First-principles data

When Nb₂S₈SnTi (space group #2) (under uniaxial strain of +3% in the [001] direction) is calculated with r²SCAN+D3(BJ) (remark: without LO-TO splitting), the top optical phonon is 339 cm-1.
When TiHf2S4Se2 (space group P-3m1) is calculated with rVV10 (remark: without LO-TO splitting), the top optical phonon is 316 cm-1.
When BiCsHY (space group #156) (at the lattice parameters of CsInBiH) is calculated with PBEsol (remark: without LO-TO splitting), the top optical phonon is 1285 cm-1.
We ran r²SCAN on CsO₃RbSn₂ (space group #166) (under 3 GPa) (remark: without LO-TO splitting) and found that its top optical phonon is 723 cm-1.
We ran PET-OMat-S (machine-learned potential) on NiCuAl (space group Cmcm) (+2.4% biaxial strain in the (010) plane, other dimensions held) (remark: without LO-TO splitting) and found that its top optical phonon is 307 cm-1.
When Cu₂GeMgTe₄ (space group #121) (+4.5% biaxial strain parallel to (001), zero out-of-plane strain) is calculated with r²SCAN (remark: without LO-TO splitting), the top optical phonon is 225 cm-1.
We ran HSE06 on zirconium germanate (ZrGeO₄) (space group #88) (remark: without LO-TO splitting) and found that its top optical phonon is 807 cm-1. When ZrGeO4 (I41/a) is measured, the highest zone-centre phonon is 802 cm⁻¹ (powder, Raman spectroscopy).
When GeHf₂ (space group #140) (under uniaxial strain of +0.5% in the [110] direction) is calculated with r²SCAN (remark: without LO-TO splitting), the top optical phonon is 250 cm-1.
When CuAl2-type iron digermanide ((110) biaxial strain, ε = +2.4%) is calculated with r²SCAN (remark: without LO-TO splitting), the top optical phonon is 267 cm-1.
We ran HSE06 on TiHfO4 (space group I41/a) (remark: without LO-TO splitting) and found that its top optical phonon is 801 cm-1.
When CaAuGe (space group P-6m2) is calculated with HSE06 (remark: without LO-TO splitting), the top optical phonon is 197 cm-1.
When Co2AlSi2 (space group P-3m1) (+3% biaxial strain in the (0001) plane, other dimensions held) is calculated with PBEsol (remark: without LO-TO splitting), the top optical phonon is 421 cm-1.
When AlPd₅ (space group #12) is calculated with HISS (remark: without LO-TO splitting), the top optical phonon is 239 cm-1.
We ran HSE06 on KLiO (space group Cmce) (remark: without LO-TO splitting) and found that its top optical phonon is 669 cm-1.
When TaWS3Se (space group P3m1) is calculated with rVV10 (remark: without LO-TO splitting), the top optical phonon is 395 cm-1.
We ran PET-OMAD-S (machine-learned potential) on half-Heusler IrSbZr (remark: without LO-TO splitting) and found that its top optical phonon is 197 cm-1.
When LaLu3Te4F4 (space group Imm2) is calculated with r²SCAN (remark: without LO-TO splitting), the top optical phonon is 327 cm-1.
When fluorite-type platinum dialuminide is calculated with r²SCAN (remark: without LO-TO splitting), the top optical phonon is 297 cm-1.
When CoNi₇ (space group #225) is calculated with HSE12 (remark: doubtful; without LO-TO splitting), the top optical phonon is 313 cm-1.
When ordered SrSe₀.₈Te₀.₂ (space group #71) (under uniaxial strain of +2.4% in the [001] direction) is calculated with r²SCAN (remark: without LO-TO splitting), the top optical phonon is 173 cm-1.
We ran r²SCAN on CuAlSe2 (space group P42/m) (remark: without LO-TO splitting) and found that its top optical phonon is 436 cm-1.
We ran PBEsol on ScCoH6 (space group R-3m) (remark: without LO-TO splitting) and found that its top optical phonon is 2004 cm-1.
We ran PBEsol on Al₂In₃PSb₄ (space group #160) (remark: without LO-TO splitting) and found that its top optical phonon is 409 cm-1.
We ran r²SCAN on Al₅AsN₂P₂ (space group #160) (under uniaxial strain of -2% in the [11̄00] direction) (remark: without LO-TO splitting) and found that its top optical phonon is 725 cm-1.
We ran r²SCAN on thallium arsenic selenide (Tl₃AsSe₃) (space group #160) (remark: without LO-TO splitting) and found that its top optical phonon is 243 cm-1.
When CdO₂Sn (space group #122) (at the lattice parameters of CdZnO₂) is calculated with PBEsol (remark: without LO-TO splitting), the top optical phonon is 500 cm-1.
We ran HSE06 on B19 WIr (space group Pmma) (+1.5% biaxial strain in the (100) plane, other dimensions held) (remark: without LO-TO splitting) and found that its top optical phonon is 172 cm-1.
We ran PBEsol on CsInO₄RbSc (space group #10) (remark: without LO-TO splitting) and found that its top optical phonon is 486 cm-1.
We ran PBEsol on TiZr2Si2 (space group P4/mbm) (remark: without LO-TO splitting) and found that its top optical phonon is 429 cm-1.
When K3NaN4Br2 (space group Cm) is calculated with PBEsol (remark: without LO-TO splitting), the top optical phonon is 1892 cm-1.
We ran PBEsol on divanadium carbide (V₂C) (space group #166) (at the lattice parameters of Mo₂C) (remark: without LO-TO splitting) and found that its top optical phonon is 672 cm-1.
We ran PBEsol on ditungsten boride (W₂B) (space group #140) (under uniaxial strain of +3% in the [100] direction) (remark: without LO-TO splitting) and found that its top optical phonon is 579 cm-1.